Simulation summary

## lutetium niobate (P$\bar{4}$m2, No. 115), at p = 2.5 GPa
r²SCAN results
mean atomic volume: 11.1 Å³/atom

## 51R-SiC (R3m), +4.5% biaxial strain in the (0001) plane
Tersoff (force field) results
mean atomic volume: 10.9 Å³/atom
expt.: unstrained SiC (51-layer polytype, R3m): volume = 10.34 Å³/atom (diffraction)

## rutile tungsten dioxide
GGA-PBE results
mean atomic volume: 11.2 Å³/atom
expt.: WO2 (P21/c): volume = 11.09 Å³/atom (diffraction)

## Ni$_{3}$Co$_{4}$Mn (P$\bar{4}$m2, No. 115), -1% uniaxial strain parallel to [001]
MEAM (force field) results
mean atomic volume: 11.1 Å³/atom

## YGaSn (P-62m)
GGA-PBEsol results
mean atomic volume: 22.5 Å³/atom

## Sc$_{2}$Mg$_{3}$N$_{4}$ (C2/c, No. 15)
GGA-PBE results
mean atomic volume: 12.8 Å³/atom

## Li3PO4 (Pnma)
GGA-PBEsol results
mean atomic volume: 9.8 Å³/atom
expt.: volume = 9.89 Å³/atom (diffraction)

## ordered Ge$_{0.75}$Si$_{0.25}$O$_{2}$ (C2, No. 5), +2% uniaxial strain parallel to [100]
PET-OMat-S (machine-learned potential) results
mean atomic volume: 15.7 Å³/atom

## Ti$_{2}$CN (Cm, No. 8)
GFN1-xTB (tight binding) results
mean atomic volume: 9.5 Å³/atom

## orthorhombic ZrTaGe2 (Pmm2, No. 25), at 5 GPa
GGA-PBE results
mean atomic volume: 17.8 Å³/atom

## chalcopyrite copper gallium telluride (I$\bar{4}$2d, No. 122)
PET-OMAD-S (machine-learned potential) results
mean atomic volume: 26.9 Å³/atom

## PtPdTe$_{2}$ (P$\bar{3}$m1, No. 164), +1.2% uniaxial strain parallel to [1$\bar{1}$00]
GGA-PBE results
mean atomic volume: 22.6 Å³/atom

## sodium oxide (Pn$\bar{3}$m, No. 224), at p = 2 GPa
MACE-MPA-0 (machine-learned potential) results
mean atomic volume: 19.9 Å³/atom
expt.: Na2O (Fm-3m) at ambient pressure: volume = 14.25 Å³/atom (diffraction)

## ordered Zr$_{0.25}$Ti$_{0.75}$O$_{2}$ (C2/m, No. 12), +1% equibiaxial strain in (001)
LDA results
mean atomic volume: 10.7 Å³/atom

## Al$_{2}$Ga$_{2}$Sr (C2/m, No. 12)
GGA-PBEsol results
mean atomic volume: 21.4 Å³/atom

## AuPd9In2 (Cmmm), at 6 GPa
GGA-PBE results
mean atomic volume: 15.7 Å³/atom

## SnHg$_{2}$F$_{6}$ (P$\bar{3}$1m, No. 162)
SevenNet-0 (machine-learned potential) results
mean atomic volume: 17.6 Å³/atom

## VTaO$_{5}$ (Pm, No. 6), at p = 9 GPa
LDA results
mean atomic volume: 10.9 Å³/atom
expt.: VTaO5 (Pnma) at ambient pressure: volume = 16.19 Å³/atom (diffraction)

## HfZr2N3 (C2/m), -2% uniaxial strain along [001]
GGA-PBEsol results
mean atomic volume: 11.5 Å³/atom

## B$_{5}$AlN$_{4}$P$_{2}$ (Cm, No. 8)
GGA-PBE results
mean atomic volume: 10.8 Å³/atom

## Y211 (Immm, No. 71)
GGA-PBEsol results
mean atomic volume: 13.5 Å³/atom
expt.: BaY2CuO5 (Pnma): volume = 13.65 Å³/atom (diffraction)

## Fe$_{7}$Er$_{3}$C$_{2}$ (P6$_{3}$/mmc, No. 194)
GGA-PBE results
mean atomic volume: 13.1 Å³/atom

## wurtzite magnesium sulfide
GGA-PBE results
mean atomic volume: 23.6 Å³/atom
expt.: MgS (Fm-3m): volume = 17.61 Å³/atom (diffraction)

## Al$_{6}$CuNiTi$_{2}$Co$_{2}$ (Pmm2, No. 25)
GGA-PBEsol results
mean atomic volume: 13.3 Å³/atom

## Sb$_{2}$Se$_{8}$I (I422, No. 97)
PET-MAD-S 1.6 (machine-learned potential) results
mean atomic volume: 29.1 Å³/atom

## PtAs2 (Pa-3)
GGA-PBEsol results
mean atomic volume: 17.8 Å³/atom
expt.: volume = 17.70 Å³/atom (diffraction)

## NaAsSTe (Pmm2)
GGA-PBE results
mean atomic volume: 25.7 Å³/atom

## ordered In$_{0.75}$Ga$_{0.25}$P$_{0.75}$As$_{0.25}$ (R3m, No. 160), -2% equibiaxial strain in (0001)
GGA-PBEsol results
mean atomic volume: 24.0 Å³/atom

## Ru$_{3}$PbO$_{8}$ (Cmmm, No. 65), -0.5% equibiaxial strain in (001)
GGA-PBE results
mean atomic volume: 11.6 Å³/atom

## rhodium(III) sulfide (R$\bar{3}$c, No. 167), at p = 1.5 GPa
GGA-PBE results
mean atomic volume: 16.3 Å³/atom
expt.: Rh2S3 (Pbcn) at ambient pressure: volume = 15.54 Å³/atom (diffraction)

## InSb3Se4Te2 (R3m)
PBE+D3(BJ) results
mean atomic volume: 27.5 Å³/atom

## Pb2LaNbO6 (C2/m)
MACE-MPA-0 (machine-learned potential) results
mean atomic volume: 15.9 Å³/atom